Calculated properties

formula; symmetry; measured; theory; remark; volume [Å³/atom]
CoNiP2; Pmma; -; PBEsol; -; 11.9
WMoTe4; Pmmn; -; rev-vdW-DF2; -; 25.4
Pt2Cu3; R-3m; -; PET-MAD-S 1.6 (machine-learned potential); -; 13.3
Cu4TiS4; I-42m; -; PET-MAD-S 1.6 (machine-learned potential); -; 17.2
NiZnSn8; C222; -; PET-OMat-S (machine-learned potential); -; 24.7
Si2GeO6; C222; -; PBE; -; 14.9
ScInGaN3; Cm; -; MACE-MPA-0 (machine-learned potential); -; 14.0
Lu; P63/mmc; volume = 29.69 Å³/atom (diffraction); PBE; -; 29.2
NbSeSBr2; P-1; -; PBE+D3(BJ); -; 24.7
L12 MgAg3; -; volume = 17.34 Å³/atom (diffraction); PBEsol; -; 17.0
tantalum; Im-3m; volume = 18.01 Å³/atom (diffraction); PBEsol; -; 17.7
SnSb2Te4; R-3m; volume = 31.94 Å³/atom (diffraction); optB88-vdW; -; 34.7
gamma-silicon nitride; Fd-3m; Si3N4 (P63/m): volume = 10.42 Å³/atom (diffraction); PBEsol; -; 8.3
Mg6Sb3As; R-3m; -; PET-OMat-S (machine-learned potential); -; 28.2
TaTiV2Si8; C222; -; PET-OMat-S (machine-learned potential); -; 13.7
Pt2CdZn; P4/mmm; volume = 15.22 Å³/atom (diffraction); PBEsol; -; 15.3
LaSc; Pmma; -; PET-OMat-S (machine-learned potential); -; 30.8
RuPdGe2; P21; -; PBE; -; 15.1
InGa2AlSb4; Cm; -; LDA; -; 29.3
4H-ZnS; P63mc; volume = 19.81 Å³/atom (4-layer polytype, diffraction); PBEsol; -; 19.2
chloromagnesite (magnesium chloride); -; volume = 21.88 Å³/atom (diffraction); PBE+D3; -; 22.7
Ru2CoCuAl2; P2/m; -; LDA; doubtful; 12.1
Ta2V; I4/mmm; -; PBEsol; -; 16.1
Ti2CrN3; Immm; -; PBEsol; -; 9.0
Al2GaAs3; Imm2; -; PET-OMat-S (machine-learned potential); -; 23.6
La2Ni3PdZn3Ge3; P3m1; -; PET-OMat-S (machine-learned potential); -; 17.3
Fe3NiB2; Fmm2; -; PBEsol; -; 8.7
Zr3CN; R-3; -; PBEsol; -; 14.6
Cd2Zn2TeSe3; R3m; -; Stillinger-Weber (force field); -; 26.5
PtAgCuZn; Pmm2; -; PBEsol; -; 14.2
HfSn3O8; Immm; -; PBEsol; -; 12.3
MoSeTe; Pmma; -; PBE+D3(BJ); -; 22.0